First-principles data

Calculations on SrGe2 [P-3m1] with DFT-LDA yield a calculated bandgap of 0.00 eV.

In the lab, SnO2 (P42/mnm) shows a band gap of 3.5 eV (n-type electrode). With HSEsol, we obtain for rutile SnO2 [P42/mnm] a calculated Eg^dir of 3.07 eV.

In the lab, MnSiO3 (P-1) shows a formation enthalpy of -315.7 kcal/mol (298 K, crystalline). Calculations on MnSiO3 [P21/c] with vdW-DF2 yield an enthalpy of formation of -2.44 eV per atom.

In the lab, K2B6O10 (phase not stated) shows a formation enthalpy of -1107.4 kcal/mol, or -2.6679 eV/atom (polycrystal, 298 K, solution calorimetry). Calculations on KB₃O₅ [P2₁/c, No. 14] with r²SCAN+D3 yield an enthalpy of formation of -2.60 eV per atom.

Measurements on ScCo2 (Fd-3m) find a volume of 13.63 Å³/atom (diffraction). With revPBE+D3, we obtain for cubic Laves phase ScCo₂ a mean atomic volume of 13.0 Å³/atom.

As measured, Fe2B2O5 (P-1) has a band gap of 3.6 eV (absorption edge from diffuse reflectance). Calculations on Fe2B2O5 [P-1] with LAK yield a calculated bandgap of 0.99 eV.

As measured, ZrSi2 (Cmcm) has a formation enthalpy of -159 kJ/mol (C49, 298 K). Calculations on ZrSi2 [Cmcm] with PET-OMATPES (a learned potential that was trained on r²SCAN), at its own relaxed structure and not DFT's yield an enthalpy of formation of -0.67 eV per atom.

With PBEsol, at 300 K with vibrations, on the crystal relaxed again in that, we obtain for chalcopyrite CuGaTe₂ a mean atomic volume of 27.0 Å³/atom.

In experiments on KH (Fm-3m), the volume is 23.15 Å³/atom (diffraction). With HSE06 hybrid DFT, we obtain for KH [Fm-3m] a mean atomic volume of 22.8 Å³/atom.

Calculations on CuMnO2 [C2/m] with DFT (PBEsol) yield an enthalpy of formation of -1.20 eV per atom.

Measurements on Cs4Ge(P2Se6)2 (orthorhombic) find a band gap of 2.0 eV. With HSE06 hybrid DFT, we obtain for Cs₄Ge(P₂Se₆)₂ [Pca2₁, No. 29] (on the r2SCAN+rVV10 structure) (remark: it relaxed far from the starting structure) a calculated bandgap of 2.14 eV.

When BiNbO4 (Pnna) is measured, the band gap is 3.08 eV (powder, diffuse reflectance). With HSE06 hybrid DFT, we obtain for BiNbO4 [Pnna] a calculated bandgap of 4.43 eV.

In experiments on TlBiS2 (R-3m), the volume is 26.59 Å³/atom (295 K, diffraction). Calculations on TlBiS₂ [R-3m, No. 166] with HSEsol yield a mean atomic volume of 26.2 Å³/atom.

Experimentally, ScAu2 (I4/mmm) has a formation enthalpy of -250.2 kJ/mol (high-temperature direct synthesis calorimetry). With r²SCAN0, we obtain for ScAu2 [I4/mmm] an enthalpy of formation of -0.89 eV per atom.

Experimentally, RhAs3 (Im-3) has a volume of 18.86 Å³/atom (diffraction). Calculations on RhAs₃ [Im-3, No. 204] with DFT (PBE) yield a mean atomic volume of 19.6 Å³/atom.

With PBE0, we obtain for Ruddlesden–Popper Sr₃Ti₂O₇ [I4/mmm, No. 139] (on the r2SCAN structure) a calculated Eg^dir of 4.46 eV.

When HgSe (F-43m) is measured, the highest zone-centre phonon is 133 cm⁻¹ (90 K, Raman scattering). Calculations on tiemannite (HgSe) with OFR2 (remark: without LO-TO splitting) yield a highest phonon wavenumber at q = 0 (without LO–TO splitting) of 121 cm-1.

As measured, Sr5Nb4O15 (P-3c1) has a band gap of 4.04 eV (powder, diffuse reflectance onset). With HSE06 hybrid DFT, we obtain for Sr₅Nb₄O₁₅ [P-3c1, No. 165] a calculated bandgap of 4.47 eV.

Experimentally, EuTiO3 (Pm-3m) has a = 3.904 Å (cubic perovskite). Calculations on perovskite EuTiO₃ [Pm-3m, No. 221] with LAK yield an a of 3.930 Å.

Calculations on gaspéite (NiCO₃) with r²SCANh yield a calculated Eg^dir of 4.76 eV.

Experimentally, Na2Ta4O11 (R-3c) has a = 6.198, c = 36.56 Å (293 K, diffraction). With vdW-DF2, we obtain for Na2Ta4O11 [R-3c] an a of 6.363 Å and a c-axis lattice parameter of 37.380 Å.

As measured, V3Sn (Pm-3n) has a = 4.975 Å (diffraction). With r²SCAN+D3, we obtain for A15 V₃Sn [Pm-3n, No. 223] an a of 4.986 Å.

Calculations on KH₃Se₂O₆ [Pbcn, No. 60] with revPBE yield a mean atomic volume of 17.5 Å³/atom.

With BLYP, we obtain for Mn₃Sn [P6₃/mmc, No. 194] an enthalpy of formation of 0.23 eV per atom.

With RPBE, we obtain for HfB₂O₅ [P2₁/c, No. 14] a calculated Eg^dir of 4.60 eV.

With G₀W₀@r²SCAN, we obtain for Bi₂CdS₄ [C2/m, No. 12] (on the r2SCAN+rVV10 structure) a calculated bandgap of 2.05 eV.

With vdW-DF3-opt2, we obtain for L12 Mn₃Ir a mean atomic volume of 12.1 Å³/atom.

As measured, CaCO3 (R-3c) has a volume of 12.23 Å³/atom (298 K, diffraction). Calculations on calcite CaCO3 [R-3c] with LAK yield a mean atomic volume of 12.3 Å³/atom.

Experiment gives NiS2 (Pa-3) a bulk modulus of 109 GPa (vaesite, isothermal, linear P-V fit to 4 GPa, static compression). Calculations on pyrite-type NiS2 [Pa-3] with r2SCAN meta-GGA yield a bulk modulus of 94 GPa.

With PBE+U, we obtain for Ag2Mo2O7 [P-1] (remark: it relaxed far from the starting structure; of the electrons alone, at long wavelengths) a refractive index of 2.38 and a Δn of 0.328.

Measurements on ZnTe (F-43m) find a highest zone-centre phonon of 177 cm⁻¹ (zinc blende, single crystal, 300 K, off-resonance Raman). Calculations on cubic ZnTe with PET-MAD, harmonic, on a structure that the potential relaxed and DFT didn't (remark: without LO-TO splitting) yield a highest phonon wavenumber at q = 0 (without LO–TO splitting) of 180 cm-1.

When ZnMoO4 (P-1) is measured, the static permittivity is 8.67 (ceramic, microwave frequency). With PBE+U, we obtain for α-ZnMoO₄ a static k value of 9.2.